{"compound": "Mg₃MnSn₂Br₁₈", "space_group": "#2", "method": "MACE-MPA-0 (machine-learned potential)", "formation energy [eV per atom]": -1.00}
{"compound": "Sr₃ZnIn (001)", "space_group": "#63", "system": "film 5.6 angstroms in thickness", "method": "HSE06", "density of states within about 0.2 eV of the Fermi level [states/eV per atom]": 0.587}
{"compound": "CuAgAl₂S₂Te₂", "space_group": "#1", "method": "rSCAN", "electron effective mass [electron masses]": 0.18}
{"compound": "Pt₅NiGe₃ (010)", "space_group": "#38", "system": "film 5.8 angstroms in thickness", "method": "HISS", "computed band gap [eV]": 0.00}
{"compound": "orthorhombic MgGeN2", "space_group": "Pna21", "system": "Au substituting for Mg, 1 in 8", "method": "PBEsol+D3", "net spin moment of the cell [μB]": 0.998, "largest spin moment on one atom [μB]": 0.333}
{"compound": "Ba₂Sr₄TiO₈", "space_group": "#139", "method": "SevenNet-l3i5+D3(BJ) (machine-learned potential)", "remark": "doubtful: the cell and its end members may not have kept one structure", "energy of mixing from Sr6TiO8 and Ba6TiO8 in the Fm-3m structure [meV/atom]": 42.43}
{"compound": "BaRhCu₂ (112̄0)", "space_group": "#166", "system": "film 4.3 angstroms in thickness", "method": "r2SCAN", "surface energy [J/m²]": 1.12}
{"compound": "MgHg₂Se₃ (100)", "space_group": "#44", "system": "film 10.8 angstroms in thickness", "method": "r2SCAN", "computed smallest direct gap [eV]": 1.303}
{"compound": "ScTaRuIr", "space_group": "#216", "system": "neutral scandium vacancy (VSc), supercell of 32 atoms", "method": "r2SCAN+SOC", "density of states within about 0.4 eV of the Fermi level [states/eV per atom]": 0.724}
{"compound": "Zr2MoRh", "space_group": "Fm-3m", "method": "r2SCAN", "density of states within about 0.2 eV of the Fermi level [states/eV per atom]": 0.756, "mean Fermi velocity [10⁵ m/s]": 4.132}
{"compound": "Sc₃Pt₂Ga₃", "system": "(101̄0) surface slab, approximately 12 Å thick, indexed in the ordered unit cell, with Ni on the outermost Pt sites", "method": "PBEsol", "mean distance to the nearest neighbour [Å]": 2.644, "height between the outermost atoms [Å]": 10.32, "distance from a replaced site to the nearest atom of the rest of the film [Å]": 2.538}
{"compound": "Cu2HgSnS4", "space_group": "I-42m", "system": "Li substituting for Cu, 1 in 8", "method": "PBEsol", "computed gap between filled and empty levels [eV]": 0.000}
{"compound": "Ba₇YAu₂Ga₂", "space_group": "#139", "system": "pair in the close arrangement", "method": "HSE06", "remark": "doubtful: it includes the strain energy of another functional's geometry", "interaction energy of the pair (negative for attraction) [eV]": 0.054}
{"compound": "Pt₄S₂Se₃Te₃", "space_group": "#6", "method": "r2SCAN+D3(BJ)", "formation energy [eV per atom]": -0.42}
{"compound": "Zr₂WSi₂ (100)", "space_group": "#127", "system": "film 10.0 angstroms in thickness", "method": "r2SCAN+SOC", "density of states within about 0.2 eV of the Fermi level [states/eV per atom]": 0.713}
{"compound": "zinc metasilicate", "space_group": "#160", "method": "rigid-ion Morse (force field)", "volume [Å³ per atom]": 9.4, "measured": "ZnSiO3 (C2/c): volume 11.05 Å³/atom (diffraction)"}